First-principles data

BaSr2V2O6 in #12 by PBE+U => volume 15 Å³/atom
SbGa2As3 in #156 by r2SCAN => volume 27 Å³/atom
NbMo in #65 by r2SCAN => volume 17 Å³/atom
cubic PbTiO3 in Pm-3m, started as Pm-3m by PBE => volume 12 Å³/atom; vs experiment: PbTiO3 (P4mm): volume 12.62 Å³/atom (298 K, diffraction)
PrNi2Sb2 in #139, external pressure of 1.5 GPa by r2SCAN (remark: not the ground state) => volume 20 Å³/atom
Co2Ag2AlAs in #156, +3% [0001] uniaxial strain by PET-OMat-S (machine-learned potential) => volume 16 Å³/atom
NaCl-type YSb by LAK => volume 31 Å³/atom; vs experiment: volume 29.28 Å³/atom (diffraction)
Mg2CdPb in #25 by PBE => volume 24 Å³/atom
HfZrS3O in #74, Imm2 ordering, 36% unlike pairs by MACE-MPA-0 (machine-learned potential) => volume 20 Å³/atom
fluorite-type RuO2, external pressure of 3 GPa by PBEsol => volume 9 Å³/atom; vs experiment: RuO2 (P42/mnm) at ambient pressure: volume 10.45 Å³/atom (diffraction)
CdZn3S2Se2 in #35, biaxially strained by +2.4% in the (100) plane by PBEsol => volume 23 Å³/atom
YInAlN3 in P-3m1, P-3m1 order with 0% unlike pairs by PET-OMAD-S (machine-learned potential) => volume 12 Å³/atom